With DFT (PBEsol), we obtain for a 2D slab of Sb2Se2Te (in-plane strain: +1.5%, biaxial) (remark: doubtful) an E_vac − E_CBM of 5.02 eV.
With DFT (PBE), we obtain for Co2O4Pt (Imma) (remark: not the ground state) a crystal density of 7.971 g/cm³, a mean nearest-neighbor separation of 2.000 angstrom, an a-axis length of 5.811 angstrom, a b of 6.157 angstrom, a unit-cell edge length c of 8.779 angstrom and an avg. NN distance at the Pt site (6 neighbors) of 2.055 angstrom.
Calculations on N3Nb2Ta (P-3m1) with DFT-LDA yield a near-Fermi-level density of states (DOS, window half-width ≈ 0.2 eV) of 0.430 states/eV per atom.
With CHGNet 0.3.0+D3(BJ) (machine-learned potential), we obtain for Ga4SSe2Te (R3m) ((0001)-plane biaxial strain: +1.2%) a V/N of 24.3 Å³/atom.
With DFT (PBEsol), we obtain for a 2D slab of CdI2 (cadmium(II) iodide) (remark: doubtful) a harmonic average of the effective mass of holes over crystal directions of 0.700 m₀.
Calculations on C2N2Ta3W (Cm) ((100)-plane biaxial strain: +1.2%) with DFT (PBEsol) yield a theoretical Eg of 0.00 eV.
With rVV10, we obtain for AlB2N2P (Cm) an a-axis length of 5.216 angstrom, a b of 7.249 angstrom, a unit-cell edge length c of 4.951 angstrom, a crystal density of 2.168 g/cm³, a mean nearest-neighbor separation of 1.602 angstrom and a β (conventional cell) of 118.3 °.
When HFeO2 (Pnma) is measured, a = 9.956, b = 3.021, c = 4.608 Å (295 K, on the paper's own axes). When unstrained HFeO2 (α (goethite), Pnma) is measured, the density is 4.269 g/cm³ (X-ray). With DFT (PBE), we obtain for goethite (HFeO2) (Pnma) (-0.75% biaxial strain in the (001) plane) (remark: not the ground state) an a-axis length of 9.860 angstrom, a b of 2.985 angstrom, a unit-cell edge length c of 4.650 angstrom, a crystal density of 4.312 g/cm³, a mean nearest-neighbor separation of 1.406 angstrom and a shortest bond length from O to its first coordination sphere of 1.006 angstrom.
With WC, we obtain for C3GeSi4 (P-43m) a theoretical Eg of 0.00 eV.
Calculations on Ga2SiTe (P3m1) with PBE+D4 yield a V/N of 25.3 Å³/atom.
With DFT-LDA, we obtain for Al5Ni2 (R-3m) ((0001)-plane biaxial strain: +1.6%) an a-axis length of 2.835 angstrom, a unit-cell edge length c of 42.02 angstrom, a crystal density of 4.296 g/cm³, a mean nearest-neighbor separation of 2.476 angstrom, a shortest bond length from Ni to its first coordination sphere of 2.416 angstrom and a longest Ni–X distance (X = first-shell neighbor) of 2.435 angstrom.
With DFT (PBEsol), we obtain for AlTaO4 (Pbcn) (-1% biaxial strain in the (010) plane) a total energy per atom referenced to zero strain of 3.038 meV atom⁻¹ and a mean in-plane normal stress in the tension-positive convention of -4.556 GPa.
With DFT-LDA, we obtain for CdZnO2 (P-4m2) (+3% shear strain between [110] and [001]) a frequency of the lowest Γ-point optical mode (negative values denote imaginary frequencies) of 96.10 1/cm.
With r2SCAN meta-GGA, we obtain for a 2D slab of VOCl (vanadium(III) oxide chloride) an ionization potential (IP) of 5.78 eV.
When SnTe (Fm-3m) is measured, the volume is 31.45 Å³/atom (diffraction). Calculations on rock-salt SnTe (Fm-3m) with DFT (PBEsol) yield a V/N of 31.1 Å³/atom.
With DFT (PBEsol), we obtain for anti-K2NiF4-type As2Ba4O a bulk modulus of 43 GPa.